With LDA, we obtain for the (110) surface plane of β-O<sub>7</sub>Si<sub>2</sub>Y<sub>2</sub> [C2/m] (16.1 Å slab) (remark: doubtful: it includes the strain energy of another functional's geometry) a γ<sub>surf</sub> of 1.37 J m⁻².
Calculations on the (11-20) surface plane of ordered Ga<sub>0.5</sub>Sc<sub>0.5</sub>N [R3m] (8.3 Å slab) with GGA-PBE (remark: doubtful: it includes the strain energy of another functional's geometry) yield a γ<sub>surf</sub> of 1.33 J m⁻².
Experimentally, AlN (wurtzite, P63mc) has an electron affinity of 1.9 eV (298 K). With GGA-PBEsol, we obtain for the (11-20) surface plane of wurtzite AlN (9.4 Å slab) an electron affinity of 2.93 eV.
Calculations on ZnSnO3 [C2/m] with GGA-PBEsol (remark: doubtful) yield an average ε<sub>∞</sub> of 4.898.
Calculations on the (010) surface plane of TaTiW<sub>2</sub> [Cmm2] (9.0 Å slab) with r²SCAN yield a density of states within about 0.2 eV of the Fermi energy of 1.123 states/eV per atom.
With GGA-PBE, we obtain for the point defect Br<sub>Te</sub> (next to 6 Bi) in a sheet of Bi<sub>2</sub>GeTe<sub>4</sub> (biaxial strain ε<sub>∥</sub> = +3%, Br doping level 25%) a unit cell dimension a of 4.467 angstrom, a height difference Δz between the highest and lowest atoms of 10.91 angstrom, an average nearest-neighbor distance at the 6-coordinate dopant site of 3.356 angstrom and a ΔA<sub>atom</sub>/A<sub>atom</sub> of 0.000 %.
With GGA-PBE, we obtain for CoNiAs2 [P-3m1] a density of states within about 0.2 eV of the Fermi energy of 0.687 states/eV per atom and a mean carrier speed at the Fermi energy of 4.438 10⁵ m/s.
Calculations on the (100) surface of SnSi [I-4m2] (16.1 Å film) with RPBE yield a work function of 3.92 eV.
When Ca2N (R-3m) is measured, the volume is 24.02 Å³/atom (298 K, diffraction). Calculations on Ca<sub>2</sub>N [R-3m] with GGA-PBEsol yield an average volume per atom of 23.2 Å³/atom.
Calculations on the point defect Cl<sub>S</sub> (next to 3 Sn) in S<sub>2</sub>SnTe<sub>2</sub>Ti [P3m1] (1/8 substitution) with PET-MAD-S 1.6 (machine-learned potential) (remark: doubtful: it includes the strain energy of another functional's geometry) yield a substitution energy E<sub>sub</sub> of -0.06 eV.
Calculations on a neutral Ge interstitial in Ge3Si5 [Amm2] (32-atom cell) with GFN1-xTB (tight binding) yield a calculated largest spacing between adjacent energy levels near the Fermi level of 0.295 eV and a calculated E<sub>LUMO</sub> − E<sub>HOMO</sub> of 0.000 eV.
With GGA-PBEsol, we obtain for the (10-10) surface of 4H-SiC [P63mc] (5.3 Å film, hydrogen-capped) an electron affinity of 2.05 eV.
Calculations on the neutral point defect V<sub>Ag</sub> in Ag<sub>3</sub>Li [P6<sub>3</sub>/mmc] (calculated in a cell of 24 atoms) with GGA-PBEsol yield a density of states within about 0.4 eV of the Fermi energy of 0.285 states/eV per atom.
With GGA-PBEsol, we obtain for a neutral Cd vacancy (site 2 of 3) in Cd3Al2SnO8 [Cm] (28-atom cell) an average nearest-neighbor outward relaxation at the defect site of 0.076 angstrom and a maximum displacement of a host atom from its unrelaxed position of 0.112 angstrom.
With GGA-PBE, we obtain for Al<sub>2</sub>Ga<sub>4</sub>InN<sub>8</sub>Y [Cm] an average nearest-neighbor distance around In (CN = 4) of 2.156 angstrom and an average nearest-neighbor distance around Y (CN = 4) of 2.209 angstrom.
Calculations on the (010) surface of monoclinic Ga2S3 [Cc] (12.8 Å film) with GGA-PBEsol yield a γ<sub>surf</sub> of 0.52 J m⁻².
Calculations on InGaS3 [R32] with PET-MAD-S 1.6 (machine-learned potential) yield an E<sub>f</sub> of -0.69 eV atom⁻¹.
With LDA, we obtain for a sheet of TaWS2Te2 [Cm] (2 layers) a density of states within about 0.2 eV of the Fermi energy of 0.671 states/eV per atom.
Calculations on the (10-10) surface plane of C<sub>6</sub>PbSi<sub>5</sub> [P31m] (9.6 Å slab) with HSE06@PBE yield an E<sub>vac</sub> − E<sub>VBM</sub> of 6.36 eV.
Experiment gives GeS (Pnma) a volume of 20.48 Å³/atom (diffraction). Calculations on orthorhombic GeS [Pnma] with rev-vdW-DF2 yield an average volume per atom of 20.8 Å³/atom.
With GGA-PBE, we obtain for the (11-20) surface plane of ordered Al<sub>0.5</sub>In<sub>0.5</sub>N [R-3m] (7.6 Å slab) a work function of 4.43 eV.
Calculations on the neutral point defect Sr<sub>Ba</sub> in BaHfO<sub>6</sub>SrTi [F-43m] (pure-element reservoirs, 40-atom supercell) with LDA (remark: doubtful: it includes the strain energy of another functional's geometry) yield an energy of formation of 0.20 eV.
With GGA-PBEsol, we obtain for an atomically thin sheet of ordered GeS<sub>0.25</sub>Te<sub>0.75</sub> an electron affinity of 3.50 eV.
Calculations on the (11-20) surface plane of ordered InP<sub>0.5</sub>Sb<sub>0.5</sub> [R3m] (4.4 Å slab) with GGA-PBEsol yield a γ<sub>surf</sub> of 0.41 J m⁻².